DFT results

At the rVV10 level, C18H12N2O2 [P-1] shows a lattice constant a of 3.763 Å, a lattice constant b of 6.294 Å, a lattice constant c of 13.58 Å, a density of 1.495 g/cm³ and a mean distance to the nearest neighbour of 1.158 Å. In the lab, C18H12N2O2 (P-1) shows a = 3.817, b = 6.516, c = 13.531 Å (single crystal, 293 K, single-crystal X-ray diffraction, on the paper's own axes). According to PBEsol, the manganese germanide Mn3Ge [P63/mmc] (+2.4% uniaxial strain along [1-100]) has a lattice constant a of 5.164 Å, a lattice constant c of 4.089 Å, a density of 8.503 g/cm³, a mean distance to the nearest neighbour of 2.464 Å, a shortest distance from Mn to its first shell of neighbours of 2.423 Å and a longest distance from Mn to its first shell of neighbours of 2.669 Å. As measured, unstrained Mn3Ge (D0_19, P63/mmc) has a = 5.347 Å (composition Mn3.4Ge). According to r²SCAN, V3Mo2Cr4 intermetallic [P-3m1] has a lattice constant a of 4.171 Å, a lattice constant c of 7.688 Å, a density of 7.924 g/cm³, a mean distance to the nearest neighbour of 2.517 Å, a shortest distance from Mo to its first shell of neighbours of 2.545 Å and a longest distance from Mo to its first shell of neighbours of 2.941 Å. At the HSE06+D3 level, C6H12N2PdS4 [P-1] (at 3 GPa) shows a lattice constant a of 6.055 Å, a lattice constant b of 6.803 Å, a lattice constant c of 7.108 Å, a density of 2.377 g/cm³, a mean distance to the nearest neighbour of 1.271 Å and a shortest distance from Pd to its first shell of neighbours of 2.295 Å. Measurements on C6H12N2PdS4 (P-1) find a = 6.482, b = 7.034, c = 7.68 Å (295 K, X-ray diffraction, on the paper's own axes). At the PBEsol level, La4Zn4SiGe3 [C2] shows a lattice constant a of 6.026 Å, a lattice constant b of 14.61 Å, a lattice constant c of 6.026 Å, a density of 6.655 g/cm³, a mean distance to the nearest neighbour of 2.693 Å and a β of the conventional cell of 90.22 °. At the r²SCAN level, the cadmium niobium oxide CdNb2O6 [C2/m] shows a lattice constant a of 9.996 Å, a lattice constant b of 3.787 Å, a lattice constant c of 7.058 Å, a density of 5.427 g/cm³, a mean distance to the nearest neighbour of 1.904 Å and a β of the conventional cell of 115.4 °. In experiments on CdNb2O6 (Pbcn), the density is 5.93 g/cm³ (single crystal, 290 K). At the r²SCAN level, FeCo3Ni4 [Immm] shows a lattice constant a of 3.485 Å, a lattice constant b of 3.558 Å, a lattice constant c of 13.90 Å, a density of 9.004 g/cm³, a mean distance to the nearest neighbour of 2.450 Å and a shortest distance from Co to its first shell of neighbours of 2.451 Å. According to HSE06, the cesium thallium chloride Cs2TlCl5 [I4mm] (-1.5% uniaxial strain along [110]) has a lattice constant a of 7.891 Å, a lattice constant c of 9.910 Å, a density of 3.486 g/cm³, a mean distance to the nearest neighbour of 2.796 Å, a shortest distance from Cl to its first shell of neighbours of 2.455 Å and a longest distance from Cl to its first shell of neighbours of 2.568 Å. At the r²SCAN level, NbAlMo6 [P4/mmm] (+4.5% biaxial strain in the (001) plane) shows a lattice constant a of 4.662 Å, a lattice constant c of 6.087 Å, a density of 8.730 g/cm³, a mean distance to the nearest neighbour of 2.780 Å, a shortest distance from Al to its first shell of neighbours of 2.791 Å and a longest distance from Al to its first shell of neighbours of 2.791 Å. According to HSE06, SnSi5N8 [Pm] has a lattice constant a of 7.714 Å, a lattice constant b of 2.980 Å, a lattice constant c of 7.842 Å, a density of 3.915 g/cm³, a mean distance to the nearest neighbour of 1.745 Å and a β of the conventional cell of 119.2 °. At the r²SCAN level, MgLu3Rh3Cu2 intermetallic [Amm2] (+0.8% biaxial strain in the (001) plane) shows a lattice constant a of 3.955 Å, a lattice constant b of 11.92 Å, a lattice constant c of 6.880 Å, a density of 10.09 g/cm³, a mean distance to the nearest neighbour of 2.664 Å and a shortest distance from Rh to its first shell of neighbours of 2.575 Å. At the r²SCAN level, PbSiGe2 [Pmm2] (+1.5% biaxial strain in the (001) plane) shows a lattice constant a of 4.233 Å, a lattice constant b of 4.236 Å, a lattice constant c of 11.88 Å, a density of 5.935 g/cm³, a mean distance to the nearest neighbour of 2.533 Å and a shortest distance from Si to its first shell of neighbours of 2.477 Å. At the PBEsol level, the copper aluminum fluoride CuAlF6 [P-3] (-0.8% biaxial strain in the (0001) plane) (remark: doubtful) shows a lattice constant a of 4.855 Å, a lattice constant c of 12.94 Å, a density of 3.857 g/cm³, a mean distance to the nearest neighbour of 1.848 Å, a shortest distance from Cu to its first shell of neighbours of 1.890 Å and a longest distance from Cu to its first shell of neighbours of 1.908 Å. At the PBEsol level, Heusler NbCo2Al [Fm-3m] shows a lattice constant a of 5.892 Å, a density of 7.721 g/cm³, a mean distance to the nearest neighbour of 2.551 Å, a shortest distance from Al to its first shell of neighbours of 2.551 Å and a longest distance from Al to its first shell of neighbours of 2.551 Å. As measured, NbCo2Al (Fm-3m) has a = 5.935 Å. At the HSE06 level, Cu4In2Al2S6TeSe [P1] shows a lattice constant a of 6.755 Å, a lattice constant b of 6.818 Å, a lattice constant c of 7.865 Å, a density of 4.541 g/cm³, a mean distance to the nearest neighbour of 2.341 Å and a shortest distance from S to its first shell of neighbours of 2.267 Å. According to HSE06, SrCaS2O8 [R-3] (+1.6% uniaxial strain along [0001]) has a lattice constant a of 4.954 Å, a lattice constant c of 22.35 Å, a density of 3.353 g/cm³, a mean distance to the nearest neighbour of 1.658 Å, a shortest distance from O to its first shell of neighbours of 1.467 Å and a longest distance from O to its first shell of neighbours of 1.468 Å. According to r²SCAN, the titanium cobalt germanide TiCo6Ge6 [P6/mmm] (-1.5% uniaxial strain along [0001]) has a lattice constant a of 5.011 Å, a lattice constant c of 7.488 Å, a density of 8.537 g/cm³, a mean distance to the nearest neighbour of 2.394 Å, a shortest distance from Ti to its first shell of neighbours of 2.497 Å and a longest distance from Ti to its first shell of neighbours of 3.125 Å. At the HSE06 level, the barium lanthanum tantalum oxide Ba2LaTaO6 [P21/c] (+2.4% biaxial strain in the (010) plane) shows a lattice constant a of 6.282 Å, a lattice constant b of 5.963 Å, a lattice constant c of 10.77 Å, a density of 6.946 g/cm³, a mean distance to the nearest neighbour of 2.188 Å and a shortest distance from La to its first shell of neighbours of 2.381 Å. According to r²SCAN, InGa4P2N2Sb [Cm] (at 7.5 GPa) has a lattice constant a of 12.23 Å, a lattice constant b of 3.637 Å, a lattice constant c of 9.049 Å, a density of 5.789 g/cm³, a mean distance to the nearest neighbour of 2.095 Å and a shortest distance from Sb to its first shell of neighbours of 2.536 Å. At the PBEsol level, CoNiFeCu intermetallic [Pmm2] (+1.5% biaxial strain in the (001) plane) shows a lattice constant a of 2.496 Å, a lattice constant b of 8.165 Å, a lattice constant c of 4.320 Å, a density of 8.941 g/cm³, a mean distance to the nearest neighbour of 2.476 Å and a shortest distance from Cu to its first shell of neighbours of 2.471 Å. According to r²SCAN, L10 AuCu has a lattice constant a of 2.837 Å, a lattice constant c of 3.608 Å, a density of 14.90 g/cm³, a mean distance to the nearest neighbour of 2.698 Å, a shortest distance from Cu to its first shell of neighbours of 2.698 Å and a longest distance from Cu to its first shell of neighbours of 2.837 Å. In experiments on it, a = 2.8, c = 3.67 Å (diffraction). In experiments on AuCu (tetra-auricupride, P4/mmm), the density is 15.03 g/cm³. According to HSE06, the zinc indium aluminum selenide Zn3InAlSe6 [R3] (+1.5% biaxial strain in the (0001) plane) has a lattice constant a of 7.080 Å, a lattice constant c of 19.53 Å, a density of 4.771 g/cm³, a mean distance to the nearest neighbour of 2.439 Å, a shortest distance from Zn to its first shell of neighbours of 2.406 Å and a longest distance from Zn to its first shell of neighbours of 2.565 Å. At the r²SCAN level, ScPtAuCu [Pmmm] (+2.25% biaxial strain in the (001) plane) (remark: doubtful) shows a lattice constant a of 3.985 Å and a lattice constant c of 4.016 Å. At the HSE06 level, 2H-CuAlO2 [P63/mmc] shows a lattice constant a of 2.856 Å, a lattice constant c of 11.31 Å, a density of 5.095 g/cm³, a mean distance to the nearest neighbour of 1.877 Å, a shortest distance from Cu to its first shell of neighbours of 1.866 Å and a longest distance from Cu to its first shell of neighbours of 1.866 Å. In experiments on it, a = 2.863, c = 11.314 Å. In experiments on CuAlO2 (rhombohedral, R-3m), the density is 5.104 g/cm³ (X-ray). According to r2SCAN+D3(BJ), C6H8I4Hg2N2 [P-1] has a lattice constant a of 4.429 Å, a lattice constant b of 8.410 Å, a lattice constant c of 10.93 Å, a density of 4.334 g/cm³, a mean distance to the nearest neighbour of 1.559 Å and a shortest distance from C to its first shell of neighbours of 1.085 Å. At the PBEsol level, Ni7Mg intermetallic [Fm-3m] shows a lattice constant a of 7.038 Å, a density of 8.291 g/cm³, a mean distance to the nearest neighbour of 2.488 Å, a shortest distance from Ni to its first shell of neighbours of 2.488 Å and a longest distance from Ni to its first shell of neighbours of 2.488 Å. According to PBEsol, Mn2Zr2CGe2 [I4/mmm] has a lattice constant a of 3.805 Å, a lattice constant c of 13.64 Å, a density of 7.561 g/cm³ and a mean distance to the nearest neighbour of 2.206 Å. At the r²SCAN level, orthorhombic PdSn (+0.75% uniaxial strain along [100]) shows a lattice constant a of 6.196 Å, a lattice constant b of 3.890 Å, a lattice constant c of 6.485 Å, a density of 9.567 g/cm³, a mean distance to the nearest neighbour of 2.670 Å and a shortest distance from Sn to its first shell of neighbours of 2.670 Å. When PdSn (Pnma) is measured, a = 6.13, b = 3.87, c = 6.32 Å (diffraction, on the paper's own axes). At the HSE06+D3 level, ScSbSe3 [P21/m] (+1.6% biaxial strain in the (001) plane) shows a lattice constant a of 7.100 Å, a lattice constant b of 3.942 Å, a lattice constant c of 9.662 Å, a density of 4.957 g/cm³, a mean distance to the nearest neighbour of 2.671 Å and a shortest distance from Sc to its first shell of neighbours of 2.694 Å. According to r²SCAN, Pt4Cu3 intermetallic [R3] has a lattice constant a of 7.137 Å, a lattice constant c of 6.604 Å, a density of 16.60 g/cm³ and a mean distance to the nearest neighbour of 2.667 Å. According to r²SCAN, W5Si3 [I4/mcm] (+0.8% biaxial strain in the (110) plane) has a lattice constant a of 9.635 Å, a lattice constant c of 4.974 Å, a density of 14.43 g/cm³, a mean distance to the nearest neighbour of 2.520 Å, a shortest distance from W to its first shell of neighbours of 2.486 Å and a longest distance from W to its first shell of neighbours of 3.236 Å. In experiments on unstrained W5Si3 (I4/mcm), the density is 14.5 g/cm³. In experiments on unstrained W5Si3 (body-centered tetragonal, I4/mcm), a = 9.64, c = 4.93 Å (X-ray diffraction). According to r²SCAN, AgFe2SbTe4 [Fmm2] (remark: not the ground state) has a lattice constant a of 8.991 Å, a lattice constant b of 8.994 Å, a lattice constant c of 12.65 Å, a density of 5.532 g/cm³ and a mean distance to the nearest neighbour of 2.697 Å.